formula, space group, system, method, remark, result, measured
cubic Y2O3, -, "substitutional W impurity at the Y site (W(Y)) (site 2 of 2), substitution level 1/16", vdW-DF-cx, -, calculated widest gap near the Fermi level 3.283 eV; calculated gap between filled and empty levels 0.596 eV, undoped Y2O3 (Ia-3): band gap 5.6 eV (approximate)
Pb7Se3Te4, Cm, -, HSE, -, calculated widest gap near the Fermi level 0.961 eV; calculated gap between filled and empty levels 0.961 eV, -
ZrTiPt2Si2, P-4m2, -, DSH, -, calculated widest gap near the Fermi level 1.544 eV; calculated gap between filled and empty levels 1.544 eV, -
Bi2S2Se, Immm, "substitutional As impurity at the Se site (As(Se)), 11.1% As doping", HSE, -, calculated widest gap near the Fermi level 0.946 eV; calculated gap between filled and empty levels 0.946 eV; net spin moment of the cell 1 μB; largest spin moment on one atom 0.417 μB, -
α-V2O5, Pmmn, -, PBE0-1/3, -, calculated widest gap near the Fermi level 5.011 eV; calculated gap between filled and empty levels 5.011 eV, "optical gap 2.31 eV (powder, diffuse reflectance)"
monoclinic Ga2S3, Cc, "substitutional Bi impurity at the S site (Bi(S)) (site 2 of 3), substitution level 1/18", HSE, "doubtful: a hybrid seldom loses a moment, so this one has probably kept a false state from its start", calculated widest gap near the Fermi level 1.250 eV; calculated gap between filled and empty levels 0.000 eV; net spin moment of the cell 0.000 μB; largest spin moment on one atom 0.000 μB, undoped Ga2S3 (Cc): band gap 3.4 eV
Ni2SiO4, Fd-3m, "substitutional Be impurity at the Ni site (Be(Ni)), 12.5% Be doping", r2SCAN+rVV10, -, calculated widest gap near the Fermi level 2.329 eV; calculated gap between filled and empty levels 2.329 eV, -
HfTi2SiO8, Cmm2, -, HSE, -, calculated widest gap near the Fermi level 3.405 eV; calculated gap between filled and empty levels 3.405 eV, -
Bi2S3, P-1, "neutral Bi vacancy (V(Bi)) (site 3 of 3), 30-site supercell", r2SCAN+D4, -, calculated widest gap near the Fermi level 1.256 eV; calculated gap between filled and empty levels 0.000 eV, undoped Bi2S3 (Pnma): band gap 1.3 eV (direct)
BaZrO3, I4/mcm, -, HISS, -, calculated widest gap near the Fermi level 5.513 eV; calculated gap between filled and empty levels 5.513 eV, "BaZrO3 (Pm-3m): band gap 4.93 eV (powder, diffuse reflectance)"
CdIn2GeN4, I-42m, "neutral Cd vacancy (V(Cd)), 32-site supercell", HSE, -, calculated widest gap near the Fermi level 1.252 eV; calculated gap between filled and empty levels 1.252 eV; net spin moment of the cell 2 μB; largest spin moment on one atom 0.381 μB, -
black P, Cmce, "Br substituting for P, 1 in 24", r²SCAN, -, calculated widest gap near the Fermi level 0.367 eV; calculated gap between filled and empty levels 0.000 eV, "undoped P (orthorhombic layered black phosphorus, Cmce): band gap 0.3 eV (electrical measurements)"
Ba4Te2PS7, P1, close pair, B1WC, -, calculated widest gap near the Fermi level 1.806 eV; calculated gap between filled and empty levels 1.806 eV, -
Cd4ZnSeTe4, Cm, "neutral Cd vacancy (site 3 of 4), 30-atom cell", DD-r2SCANH, -, calculated widest gap near the Fermi level 1.229 eV, -
Ge3Si, Pmc21, -, MS1, -, calculated widest gap near the Fermi level 0.563 eV; calculated gap between filled and empty levels 0.563 eV, -
In2GaAl2As5, Imm2, "neutral Li interstitial (Li(i)), 30-site supercell", HSE, -, calculated widest gap near the Fermi level 1.271 eV; calculated gap between filled and empty levels 0.000 eV, -
YAlGe2O7, C2, "neutral Ge self-interstitial (Ge(i)), 33-site supercell", evGW0@r2SCAN, -, calculated widest gap near the Fermi level 4.379 eV; calculated gap between filled and empty levels 4.379 eV, -
MgPb3Sn2Se6, P3m1, "neutral Sn vacancy (site 1 of 2), 36-atom cell", PBE0, -, calculated widest gap near the Fermi level 0.478 eV; calculated gap between filled and empty levels 0.000 eV, -
TiSi3C4, P3m1, -, HSE, -, calculated widest gap near the Fermi level 1.505 eV; calculated gap between filled and empty levels 1.505 eV, -
NaLiBe2P2, P-3m1, "neutral Na vacancy (V(Na)), 54-site supercell", PBEsol+D3(BJ), -, calculated widest gap near the Fermi level 1.515 eV; calculated gap between filled and empty levels 0.000 eV, -
AgSbS, Pnma, -, HISS+SOC, -, calculated widest gap near the Fermi level 1.068 eV; calculated gap between filled and empty levels 1.068 eV, -
VNbO4, Pmma, "substitutional Hf impurity at the Nb site (Hf(Nb)), substitution level 1/4", PBE0, doubtful, calculated widest gap near the Fermi level 2.749 eV, -
Y3CuGeSe7, P6_3, "substitutional Sn impurity at the Ge site (Sn(Ge)), substitution level 1/4", HSE, -, calculated widest gap near the Fermi level 2.050 eV; calculated gap between filled and empty levels 2.050 eV, -
SrCF, C2/m, "substitutional Si impurity at the C site (Si(C)), substitution level 1/8", optB88-vdW, -, calculated widest gap near the Fermi level 2.151 eV; calculated gap between filled and empty levels 2.151 eV, -
PtPd2Te3Se3, -, "neutral Pd-on-Te antisite in a sheet, 36-atom cell", HSE12, "doubtful: the step to a band edge, which was taken from another method's bands, may not hold here", calculated widest gap near the Fermi level 1.218 eV; calculated gap between filled and empty levels 1.218 eV, -
Ga5P4Sb, Cm, -, GGA-PBEsol, -, calculated widest gap near the Fermi level 0.742 eV; calculated gap between filled and empty levels 0.742 eV, -
CsRb3Cu2As2, Pm, "substitutional Sn impurity at the As site (Sn(As)) (9-fold site), 25% Sn doping", DD-r2SCANH, -, calculated widest gap near the Fermi level 1.138 eV; calculated gap between filled and empty levels 1.138 eV; net spin moment of the cell 1 μB; largest spin moment on one atom 0.174 μB, -
SrPtWO6, P312, "neutral O vacancy (V(O)), 27-site supercell", HISS, -, calculated widest gap near the Fermi level 4.141 eV; calculated gap between filled and empty levels 4.141 eV, -
Cu2ZnSiSSe3, P1, "neutral Se vacancy (V(Se)) (site 1 of 2), 40-site supercell", GW (G₀W₀@r2SCAN), doubtful, calculated widest gap near the Fermi level 0.890 eV, -
tetragonal PbTiO3, P4mm, -, evGW0@r2SCAN, -, calculated widest gap near the Fermi level 4.206 eV; calculated gap between filled and empty levels 4.206 eV, -
Ca2SnO4, Pbam, "substitutional Rh impurity at the Sn site (Rh(Sn)), substitution level 1/4", AM05, doubtful, calculated widest gap near the Fermi level 1.366 eV, undoped Ca2SnO4 (Pbam): band gap 5.05 eV
MgY2HfO6, R3, "substitutional P impurity at the O site (P(O)) (site 1 of 2), substitution level 1/24", DD-RSH-CAM, doubtful, calculated widest gap near the Fermi level 3.091 eV, -